Computed values

According to r²SCAN+rVV10, BaInI3 (R3c) has a mass density of 4.25 g cm⁻³, a ΔE vs. competing phases of 105 meV per atom and an E_coh per atom of 3.21 eV atom⁻¹. According to r2SCAN meta-GGA, CsV2F6 (Imma, No. 74) has a maximum local magnetic moment of 1.94 μ_B, a μ_0M of 0.41 T, an abs(P(E_F)) of 100 % and a lowest energy among non-FM spin configurations, referenced to FM of 13 meV per magnetic atom. According to HSE06 hybrid DFT, BaGa2SnSe6 (C2/c) has a calculated energy gap of 0.40 eV. When BaGa2SnSe6 (trigonal, R3) is measured, the band gap is 1.95 eV. According to HSE06 hybrid DFT, Cs2SnI2Br4 (Imm2, No. 44) has a calculated energy gap of 1.37 eV. In experiments on Cs2SnI2Br4 (alloy, Fm-3m), the optical gap is 1.63 eV (film, UV-vis-NIR absorption edge). According to r²SCAN+U, layered perovskite K2NiF4 has a maximum local magnetic moment of 1.73 μ_B, a μ_0M of 0.00 T and a lowest energy among non-FM spin configurations, referenced to FM of -51 meV per magnetic atom. In the lab, it shows an ordered moment of 2 μB (K2NiF4 type, for Ni). At the r²SCAN+rVV10 level, VTcI6 (Cc, No. 9) shows a formation energy per atom of -0.46 eV atom⁻¹. At the r2SCAN meta-GGA level, inverse spinel Mg2TiO4 (Imma, No. 74) shows a cell volume per atom of 10.7 A^3/atom. At the r²SCAN+U level, Sr2CuNiO4 (I4/mmm, No. 139) shows a magnetic moment per atom of 0.12 μB/atom. According to r2SCAN meta-GGA, LiYZnBi2 (P3m1, No. 156) has a cell volume per atom of 26.6 A^3/atom. At the r2SCAN meta-GGA level, Cs4BSe2I3 (P2/m, No. 10) shows a formation energy per atom of -1.35 eV atom⁻¹. At the HSE06 hybrid DFT level, KHgBi (P63/mmc) shows a magnetic moment per atom of 0.00 μB/atom. According to r2SCAN meta-GGA, U2Cu3Al (P63/mmc, No. 194) has a cell volume per atom of 16.6 A^3/atom. According to HSEsol, K2MgAs2 (P-421m, No. 113) has a magnetic moment per atom of 0.00 μB/atom. At the r²SCAN+rVV10 level, RbHoF4 (P6/mmm, No. 191) (remark: 4f moments left out) shows a magnetic moment per atom of 0.00 μB/atom. At the r²SCAN+U level, BaCoSi2O6 (Fdd2, No. 43) shows a cell volume per atom of 16.0 A^3/atom. According to r²SCAN+U+rVV10, ZnMnWBr7 (C2, No. 5) has a lowest energy among non-FM spin configurations, referenced to FM of -152 meV per magnetic atom. At the r²SCAN+U level, Ag3Fe4O8 (C2/m) shows a mass density of 5.74 g cm⁻³, a ΔE vs. competing phases of 72 meV per atom and a DOS(E_F) of 0.19 per eV per atom. According to r2SCAN meta-GGA, ScHf2Fe6 (I41/amd) has a cell volume per atom of 14.5 A^3/atom. According to r²SCAN+rVV10, Fe4Co2SiP (P-4m2, No. 115) has a cell volume per atom of 10.6 A^3/atom. According to r2SCAN meta-GGA, ZrTa2Os2Ir (Cmmm, No. 65) has a magnetic moment per atom of 0.00 μB/atom. According to HSE06 hybrid DFT, Ga3IrSe3 (Pmn21) has a calculated minimum direct band gap of 1.96 eV. At the r2SCAN meta-GGA level, UHTe (P4/nmm, No. 129) shows a magnetic moment per atom of 1.00 μB/atom. According to HSE06 hybrid DFT, BaAl2O4 (Ama2) has a calculated minimum direct band gap of 5.71 eV. In the lab, BaAl2O4 (P63) shows an optical gap of 6.5 eV (roughly, at 10 K, by ultraviolet excitation spectroscopy, on a powder). At the r²SCAN+rVV10 level, RbAuBrCl2 (P4/m, No. 83) shows a calculated energy gap of 0.00 eV. According to BEEF-vdW against the same mixture, Rb2SF6 (Pc, No. 7) (compare: mixture) (remark: relaxed again to a volume 10% larger than its try's) has a ΔE vs. competing-phase mixture (BEEF-vdW) of 33 meV per atom. According to DD-r²SCANH with spin-orbit coupling, KLuF4 (P21/m, No. 11) has a difference between the lowest direct and fundamental band gaps (E_dir − E_g) in DD-r2SCANH of 0.10 eV. At the r2SCAN meta-GGA level, Ca13Pt2Cd2 (Immm, No. 71) shows a magnetic moment per atom of 0.00 μB/atom. At the HSE06 hybrid DFT level, Tl4V2O7 (P-3m1, No. 164) shows a calculated energy gap of 3.25 eV. According to HSE06 hybrid DFT, Hf7Ge3O20 (I41/a, No. 88) has a cell volume per atom of 10.8 A^3/atom. At the r²SCAN+D4 level, BiF5 (Immm, No. 71) shows a mass density of 4.53 g cm⁻³. Experimentally, BiF5 (tetragonal, I4/m) has a density of 5.4 g/cm³. According to r²SCAN+U+rVV10, Mn3W2Cl12 (Cm) has a cell volume per atom of 24.9 A^3/atom. According to GGA-PBE, RbTlO2 (R-3m, No. 166) has a mass density of 7.61 g cm⁻³, a ΔE vs. competing phases of -41 meV per atom and an E_coh per atom of 3.20 eV atom⁻¹.